Simulation summary

## BaFeP(100) surface (P4/nmm), 5.7 Å thin film
TM results
remark: doubtful: it includes the strain energy of another functional's geometry
specific surface energy: 1.13 J/m^2

## Ti5CrSi2 (P-4m2)
r2SCAN results
DOS within ~0.4 eV of EF: 1.332 states/eV per atom
ΔH_mix relative to Ti3Si (Pm-3n) and Cr3Si (Pm-3n): 42.10 meV atom⁻¹

## PbSe (P63/mmc)
HSE12s results
volume per atom: 29.4 A^3/atom
measured: PbSe (Fm-3m): volume 28.45 Å³/atom (120 K, diffraction)

## LaAgCu(100) surface (C2/m), 8.1 Å thin film
r²SCAN+SOC results
work function φ: 2.59 eV

## NaSnF2Cl(010) surface (P21/m), 9.9 Å thin film
HISS results
VBM depth below vacuum: 6.63 eV

## MnCO3 (P2/c), Sn substituting for C, 1 in 6
HSE06 results
remark: not the ground state
substitution energy E_sub: 1.76 eV

## La3FeC3(110) surface (Cmcm), 13.4 Å thin film
HSE06 results
calculated bandgap: 0.00 eV

## Cu2HfS3(110) surface (C2/m), 10.8 Å thin film
SOGGA results
calculated minimum direct band gap: 0.935 eV

## HfNb2Ga2 (P4/mbm)
r²SCAN+SOC results
formation energy: -0.48 eV/atom

## YPd2Si(10-10) surface (P63/mmc), 3.7 Å thin film
r²SCAN+rVV10 results
specific surface energy: 1.98 J/m^2

## Ba3Sc2TaO9 (P-3m1), neutral Ta interstitial, 30-atom supercell, referenced to the pure elements
PET-MAD-S 1.6 (machine-learned potential) results
defect formation enthalpy ΔHf: 1.50 eV

## MgLaPd2Zn (I-4m2), (100) surface, 8.0 Å film
r2SCAN results
work function φ: 3.59 eV

## Sc2Se3 (P21/m)
HSE06 results
calculated minimum direct band gap: 1.903 eV
measured: Sc2Se3 (Fddd): band gap 2.13 eV

## GeSi8C (Cm), As-on-Ge substitution, substitution level 1/4
SCAN+rVV10 results
calculated energy separation between the highest filled and lowest empty states: 0.000 eV

## AuZn4Ga (P4/mmm)
PBEsol results
bulk modulus B: 97 GPa

## PtSeTe(11-20) surface (P3m1), 7.9 Å thin film
r²SCAN+SOC results
remark: doubtful: it includes the strain energy of another functional's geometry
specific surface energy: 0.92 J/m^2

## FrPbBi(010) surface (Imm2), 10.8 Å thin film
HSE06 results
calculated bandgap: 0.93 eV

## CaCu6Sb4 (P3), neutral Sb interstitial, 33-atom supercell
r²SCAN+SOC results
DOS within ~0.4 eV of EF: 0.360 states/eV per atom

## Sc4PtCu2Al(11-20) surface (R-3m), 6.9 Å thin film
r2SCAN results
specific surface energy: 1.43 J/m^2

## Zr2AuAg (P4mm), (110) surface, 9.8 Å film
HSE06 results
DOS within ~0.2 eV of EF: 0.505 states/eV per atom

## TiMo(010) surface (Pmmn), 4.7 Å thin film
HSE06 results
DOS within ~0.2 eV of EF: 0.732 states/eV per atom

## Ta3NbRu6 (Amm2)
PBEsol results
formation energy: -0.18 eV/atom

## ZrCo2Zn (P4/mmm), Cd substituting for Zn, 1 in 8
HSE06 results
DOS within ~0.4 eV of EF: 0.183 states/eV per atom

## MoAl (P4/nmm)
r2SCAN results
formation energy: -0.25 eV/atom